Computed values

crystal, symmetry, experimental value, theory, volume [Å³/atom]
In₂CuO₄, No. 227, In2CuO4 (I4/mmm): volume = 13.51 Å³/atom (diffraction), DFT (PBEsol), 12.6